DFT results

crystal; space group; system; theory; remark; result; lab value
Mg₂In₄AlZnSn₄; I222; -; HSE06; -; computed Eg 0.00 eV; -
ordered Zn₀.₅Mg₀.₅Se; Cm; Pm-type ordering; HSE06; -; "ρ_calc 4.160 g/cm^3; mean NN distance 2.496 angstrom"; -
Rh₃IrAl₄; P4/mmm; P = 10 GPa; r2SCAN; -; "a-axis length 2.939 angstrom; c lattice constant 11.78 angstrom; ρ_calc 9.935 g/cm^3; mean NN distance 2.543 angstrom; minimum first-shell coordination distance d_min of Rh 2.539 angstrom; maximum distance from Rh to its first-shell neighbors 2.545 angstrom"; -
Sn₃As₂Se₆; P-31m; -; PBEsol; -; density of states within about 0.4 eV of the Fermi energy 0.228 states/eV per atom; -
Hf₅MoNi₄; P4/mmm; lattice parameters set to Hf₅MoRu₄ values; r2SCAN; -; K0 128 GPa; -
VPt₂S₄Te₂; C2/m; -; r2SCAN+D3(BJ); -; cell volume per atom 21.5 Å3/atom; -
HfZr₇C₄N; R3m; -; r2SCAN; -; K0 164 GPa; -
Ag₂InO₄; I4₁/a; -; r2SCAN; -; "a-axis length 5.784 angstrom; c lattice constant 10.05 angstrom; ρ_calc 7.791 g/cm^3; mean NN distance 2.087 angstrom"; -
A15 Nb₃Pt; -; (110) biaxial strain, ε = -3%; r2SCAN; -; cell volume per atom 16.8 Å3/atom; unstrained Nb3Pt (Pm-3n): volume = 17.16 Å³/atom (diffraction)
AcInOTe2; P4/nmm; -; RS-DDH; -; computed min. direct gap 1.030 eV; -
Ni₃Al₄; R-3m; -; MACE-MPA-0 (machine-learned potential); -; cell volume per atom 14.8 Å3/atom; -
Mg₃RuPd₂Ge₃; P-62m; -; PBEsol; -; computed Eg 0.00 eV; -
Cu₂GaVS₄; I-4; -; r2SCAN; -; cell volume per atom 18.7 Å3/atom; -
Co₂NiAl; P4/mmm; -; PBEsol; -; ΔHf -0.26 eV per atom; -
Ti₆Co₅Pd; Immm; -; r2SCAN; -; ΔHf -0.42 eV per atom; -
MnCo; Pm-3m; -; PBEsol; -; orbital moment m_orb of the most strongly magnetic element 0.013 μ_B; -
NbFeBC; P4/nmm; -; GAM; -; "density of states within about 0.2 eV of the Fermi energy 0.328 states/eV per atom; spin polarization near the Fermi level 7.94 %; highest spin magnetic moment among all atomic sites 2.054 μ_B"; -
W₅Ge₃; I4/mcm; (001) biaxial strain, ε = -1%; r2SCAN; -; cell volume per atom 15.0 Å3/atom; -
Mn₄Ni₅; I4/mmm; -; r2SCAN+rVV10; not the ground state; total magnetic moment per atom 1.99 μ_B/atom; -
AgCu₂Bi₄; R-3m; -; PET-OMat-S (machine-learned potential); -; cell volume per atom 25.3 Å3/atom; -
ordered Mg₀.₈Zn₀.₂S; R3m; -; HSE06; -; cell volume per atom 22.1 Å3/atom; -
Ba₅As₃; P6₃/mcm; (0001) biaxial strain, ε = +4.5%; PBEsol; -; cell volume per atom 37.8 Å3/atom; -
CsVBr₆; F-43m; -; PBEsol; -; ΔHf -1.10 eV per atom; -
ordered In₀.₇₅Ga₀.₂₅As₀.₅Sb₀.₅; P3m1; -; r2SCAN; -; "a-axis length 4.394 angstrom; c lattice constant 14.53 angstrom; ρ_calc 5.517 g/cm^3; mean NN distance 2.652 angstrom"; -
In2Al3N5; C2/m; +2% biaxial strain in the (001) plane, other dimensions held; TM; -; harmonic average of the effective mass of holes over crystal directions 0.588 m₀; -
Lu₃ScSb₄; Pm-3m; uniaxially strained by -1.5% along [111]; rMS-RPBEl; -; uniaxial stress (+ tensile, − compressive) -0.333 GPa; -
Sr₃Ga₃Si₂SbO₁₄; P321; lattice parameters set to Ba₃Ga₃Si₂SbO₁₄ values; GW (G₀W₀@r2SCAN); -; "E_onset (α = 10 μm⁻¹) 6.443 eV; reflectivity at 589 nm 6.390 %; RI at 589 nm 1.677; extinction coefficient at 589 nm 0.000; RI at 193 nm 2.010; extinction coefficient at 193 nm 0.139"; -
MgBe₄SSe₄; R3m; (10-10) biaxial strain, ε = +2%; HSE06; -; computed Eg 2.89 eV; -
CuZnS₂O₈; C2/m; (001) biaxial strain, ε = +0.75%; PBEsol; -; "density of states within about 0.4 eV of the Fermi energy 0.190 states/eV per atom; spin polarization near the Fermi level -69.85 %; highest spin magnetic moment among all atomic sites 0.640 μ_B; total energy per atom referenced to zero strain 0.626 meV per atom; mean in-plane normal stress in the tension-positive convention 1.203 GPa"; -
CsCrSb₂S₇; C2; up-up-down magnetic order; HSE06; -; total magnetic moment per atom 0.09 μ_B/atom; -
Ba₄PtTeI₂; P2/m; -; MACE-MPA-0 (machine-learned potential); -; K0 15 GPa; -
Ga₂Al₅As₄Bi₃; R3m; -; HSE12s+SOC; -; computed min. direct gap 0.228 eV; -